KLiNp2Br8 (P-1) was studied in HSE, where its calculated VBM–CBM gap equals 3.18 eV.

Within HSE, trigonal PtCdCl6 (P-31c, no. 163) is found to have a calculated VBM–CBM gap of 3.38 eV.

BaCrWO6 (C2) was studied in HSE, where its calculated VBM–CBM gap equals 2.71 eV.

V2GeN (R-3m) was studied in r²SCAN, where its calculated VBM–CBM gap equals 0.00 eV. Experimentally, V2GeN (P63/mmc) has a band gap of 0 eV (metallic, no gap).

tetragonal ThCeSe2 (I41/amd, no. 141) was studied in HSE, where its calculated VBM–CBM gap equals 0.00 eV.

Within GW (G0W0 from r2SCAN), tetragonal Bi2Sr4O (I4mm, no. 107) is found to have a calculated VBM–CBM gap of 1.91 eV.

orthorhombic BiCo2Sc6 (Immm, no. 71) was studied in r²SCAN, where its calculated VBM–CBM gap equals 0.00 eV.

Within HSE, monoclinic HoLa2Tl3Se6 (C2/m, no. 12) (remark: 4f levels left out) is found to have a calculated VBM–CBM gap of 1.86 eV.

Ba3SiAs4 (Pnma) was studied in HSE, where its calculated VBM–CBM gap equals 1.64 eV.

Within HSE, monoclinic Sn2(SO4)F2·H2O (P21/c, no. 14) is found to have a calculated VBM–CBM gap of 4.82 eV.

Within HSE, Na3LiRu2O6 (C2/m) is found to have a calculated VBM–CBM gap of 2.11 eV.

Within r²SCAN, cubic Ir4MgY (F-43m, no. 216) is found to have a calculated VBM–CBM gap of 0.00 eV.

Within HSE, monoclinic C10H14NO5P (P21, no. 4) is found to have a calculated VBM–CBM gap of 4.63 eV.

Within HSE, rhombohedral Cu3Se2 (R32, no. 155) is found to have a calculated VBM–CBM gap of 0.00 eV.

Within r2SCAN+rVV10, triclinic C20H16Cl6N4O4 (P-1, no. 2) is found to have a calculated VBM–CBM gap of 0.86 eV.

tetragonal Al4PdSc5 (P4/mmm, no. 123) was studied in r²SCAN, where its calculated VBM–CBM gap equals 0.00 eV.